First-principles data

Crystal, Symmetry, Case, Theory, Remark, Result, experiment
Sb2Te3, R-3m, under uniaxial strain of +1.5% in the [11-20] direction, PET-OMat-S+D3(BJ) (machine-learned potential), -, "strain energy 0.706 meV/atom; σ (uniaxial, tension positive) 0.433 GPa", -
MnPS3, C2/m, +2.25% uniaxial strain along [010], PBE0, doubtful: the result may have an error that comes from the set-up or the analysis, largest atomic spin magnetic moment 4.428 Bohr magnetons, "unstrained MnPS3 (C2/m): ordered moment 4.43 μB (for Mn, by neutron diffraction)"
CaNiBi, Pnma, -, PBE, -, volume per atom 22.5 Å³/atom, -
ordered Hg0.4Zn0.6S0.4Se0.6, R3m, -, PET-OMat-S (machine-learned potential), -, lowest Γ-point phonon frequency excluding acoustic modes (imaginary reported as negative) 23.30 cm^-1, -
SiCO4, Cmmm, -, GW (G0W0 from PBE), -, theoretical Eg (direct) 3.798 eV, -
Zr3AlC2, P6_3/mmc, with the lattice vectors of Nb3AlC2, PBE, -, nearest-neighbor distance averaged over all atoms 2.301 Å; average distance from the Zr site to its first coordination shell 2.222 Å, -
ordered Sn0.25Si0.75, P3m1, with the lattice vectors of GeSi3, PET-OMAD-S (machine-learned potential), -, lowest Γ-point phonon frequency excluding acoustic modes (imaginary reported as negative) 11.03 cm^-1, -
VReS4, -, "2D sheet, ε = +4.5% along the shortest lattice translation, zero transverse strain", HSE06, -, theoretical Eg (direct) 1.603 eV, -
Fe3P, I-4, -1% uniaxial strain along [001], PBEsol, -, "mean density of states in a window of roughly ±0.4 eV centred on EF 0.954 states/eV per atom; spin polarization near the Fermi level -19.83 %; largest atomic spin magnetic moment 2.045 Bohr magnetons; strain energy 0.809 meV/atom; σ (uniaxial, tension positive) -2.615 GPa", "unstrained Fe3P (I-4): ordered moment 2.12 μB (for Fe, neutron diffraction)"
ordered GeS0.375Se0.375Te0.25, Pm, -, rev-vdW-DF2, -, directionally averaged hole effective mass (harmonic mean) 0.308 m_0, -
ordered Mg0.25Cd0.25Zn0.5O, P3m1, "(0001) biaxial strain, ε = -1.5%", PBE, -, volume per atom 13.2 Å³/atom, -
TiSi2O6, C222, under +4.5% shear between [001] and [100], PBEsol, -, theoretical Eg (direct) 4.100 eV, -
SnTiSe4, -, 2D sheet, AM05, doubtful, mean density of states in a window of roughly ±0.2 eV centred on EF 0.205 states/eV per atom, -
α-SnO, -, -, LDA, -, mean density of states in a window of roughly ±0.2 eV centred on EF 0.073 states/eV per atom, -
C15 HfMo2, -, -, PBE, -, volume per atom 18.1 Å³/atom, volume 18.13 Å³/atom (diffraction)
MnCoPt6, P4/mmm, under +4.5% shear between [001] and [100], PET-OMat-S (machine-learned potential), -, strain energy 9.451 meV/atom; τ 4.584 GPa, -